DFT results

PtCu2Ag (I-4m2) was studied in DFT (PBEsol), where its volume equals 13.7 Å³/atom. Within r2SCAN meta-GGA, Ba3CaTe4 (P4/mmm) is found to have a volume of 41.5 Å³/atom. Ga4SiGe3Te4 (Cm) was studied in rVV10, where its volume equals 28.7 Å³/atom. Al2Ti (P6/mmm) was studied in r2SCAN meta-GGA, where its volume equals 15.9 Å³/atom. When Al2Ti (Cmmm) is measured, the volume is 16.09 Å³/atom (diffraction). Within r2SCAN meta-GGA, 3R-silver indium oxide (-0.8% biaxial strain in the (11-20) plane) is found to have a volume of 14.7 Å³/atom. In experiments on unstrained AgInO2 (R-3m), the volume is 14.63 Å³/atom (diffraction). Within r2SCAN meta-GGA, titanium monosulphide (P63/mmc) (-2.4% biaxial strain in the (10-10) plane) is found to have a volume of 14.5 Å³/atom. As measured, unstrained TiS (P63/mmc) has a volume of 15.18 Å³/atom (diffraction). Within DFT (PBEsol), KIF2 (P63/mmc) is found to have a volume of 25.6 Å³/atom. CuZnSc4Mg4 (Cmmm) was studied in r2SCAN meta-GGA, where its volume equals 21.0 Å³/atom. Within DFT (PBEsol), Ir4TiHf3 (Imm2) (-0.5% biaxial strain in the (100) plane) is found to have a volume of 16.3 Å³/atom. Within DFT (PBEsol), TiSn3O8 (Immm) is found to have a volume of 11.7 Å³/atom. VTiHfN3 (P3m1) (+1.6% biaxial strain in the (0001) plane) was studied in r2SCAN+SOC, where its volume equals 10.1 Å³/atom. Ga2Tl2S3Te (P3m1) (at 0.5 GPa) was studied in r2SCAN+D3(BJ), where its volume equals 26.4 Å³/atom.